First-principles data

hybrid DFT (HSE06) predicts that monoclinic SrTaP2O8 (C2/m) has a formation energy from the elements of -2.64 eV/atom.
DFT-PBEsol gives YPdAg4 (R3m) a formation energy from the elements of -0.30 eV/atom.
DFT (r2SCAN) gives triclinic NaBaAgSnTe3S (P1) a formation energy from the elements of -0.93 eV/atom.
hybrid DFT (HSE06) predicts that trigonal Fr2HfF6 (P-3m1) has a calculated bandgap energy of 8.96 eV.
SevenNet-0+D3(BJ) (machine-learned potential) gives monoclinic LaPbO2Cl (P2_1/m) an arithmetic mean of the Voigt and Reuss shear moduli of 12.19 GPa, a polycrystalline Young's modulus (Hill) of 33.14 GPa, a Voigt-Reuss-Hill Poisson ratio ν_VRH of 0.359, a longitudinal sound velocity v_l (polycrystalline) of 2.990 km/s, a v_t (polycrystal) of 1.402 km/s and a Debye temperature from elastic wave velocities of 167.3 K.
DFT (r2SCAN) predicts that monoclinic W2S3O3 (C2/m) has a formation energy from the elements of -1.21 eV/atom.
DFT (r2SCAN) predicts that Na2SrSnBr6 (R3) has a crystal density of 3.656 g cm⁻³, a mean NN distance of 2.942 Å, an a-axis length of 7.544 Å, a lattice parameter c of 20.23 Å and a ⟨d_NN⟩ (Sr site, 6-fold coordination) of 3.063 Å.
DFT-PBEsol gives tetragonal Na3SbSe4 (I-42m) an average volume per atom of 32.6 Å^3/atom. In the lab, Na3SbSe4 (I-43m) shows a volume of 26.38 Å³/atom (diffraction).
LAK gives rock-salt TaC (Fm-3m) (+3% uniaxial strain along [111]) (remark: doubtful) an elastic strain energy of 13.89 meV/atom.
DFT-PBEsol gives tetragonal Mn3AuN (P-4m2) a near-Fermi-level density of states (DOS, window half-width ≈ 0.4 eV) of 0.897 states/eV per atom, an arithmetic mean of the Voigt and Reuss shear moduli of 82.64 GPa, a polycrystalline Young's modulus (Hill) of 207.4 GPa, a stiffness matrix element C11 of 263.9 GPa, a stiffness matrix element C12 of 88.72 GPa and a stiffness matrix element C13 of 75.32 GPa.
DFT (LDA) predicts that tetragonal Ca2MnO2Cl2 (I4/mmm) has a net spin moment of 0.60 μ_B/atom.
PET-OMAD-S (machine-learned potential) predicts that Ag2HgGeS2Te2 (Fmm2) has an average volume per atom of 26.7 Å^3/atom.
GW (G₀W₀@HSE06) gives triclinic BaAl2SiSe6 (P1) (under biaxial strain of +2.4% in the (010) plane) a calculated bandgap energy of 4.17 eV.
DFT (r2SCAN) predicts that cubic TaHfWMo (F-43m) has a formation energy from the elements of 0.01 eV/atom.
DFT-PBEsol gives orthorhombic YIn (Cmcm) a near-Fermi-level density of states (DOS, window half-width ≈ 0.2 eV) of 1.093 states/eV per atom and a Fermi velocity averaged over the Fermi surface of 2.971 10⁵ m/s.
HSE06+BSE predicts that tetragonal MgCdZn2S4 (I-4) has a n(589 nm) with excitonic effects of 2.483.
SevenNet-l3i5 (machine-learned potential) gives rhombohedral KMgZnBO3Br2 (R3) a formation energy from the elements of -2.05 eV/atom.
PET-MAD-S 1.6 (machine-learned potential) predicts that orthorhombic AlB2N3 (Cmc2_1) (at 8 GPa) has an average volume per atom of 7.0 Å^3/atom.
hybrid DFT (HSE06) predicts that ScAu4 (I4/m) (+1.6% uniaxial strain along [110]) has a near-Fermi-level density of states (DOS, window half-width ≈ 0.2 eV) of 0.231 states/eV per atom, an elastic strain energy of 1.646 meV/atom and an applied uniaxial stress (σ > 0 for tension) of 1.825 GPa.
OFR2 predicts that rhombohedral Li2B (R-3m) (lattice fixed to that of Mg2B) (remark: doubtful: the cell isn't fully relaxed) has a near-Fermi-level density of states (DOS, window half-width ≈ 0.2 eV) of 0.267 states/eV per atom.
hybrid DFT (HSE06) predicts that monoclinic Be2Sn2PAs3 (C2) (under biaxial strain of +1.5% in the (001) plane) has a calculated bandgap energy of 1.32 eV.
MACE-MPA-0 (machine-learned potential) gives trigonal Nb4Ru2Mo3 (P-3m1) (remark: without LO-TO splitting) a highest Γ-point phonon frequency of 227 1/cm.
rev-vdW-DF2 gives trigonal SrGe2Te3 (P-3m1) (remark: without LO-TO splitting) a highest Γ-point phonon frequency of 155 1/cm.
PET-MAD-S 1.6 (machine-learned potential) predicts that hexagonal YSeF (P-6m2) has a lowest zone-center optical phonon frequency (negative if imaginary) of 135.1 1/cm, a lattice thermal conductivity (κ_xx + κ_yy + κ_zz)/3 at 300 K of 7.501 W/m-K, a 300 K lattice thermal conductivity (LTC) transverse to the c axis of 7.282 W/m-K, a phonon thermal conductivity along the c-axis at 300 K of 7.940 W/m-K and an orientation-averaged phonon thermal conductivity at 300 K for isotopically pure material of 7.715 W/m-K.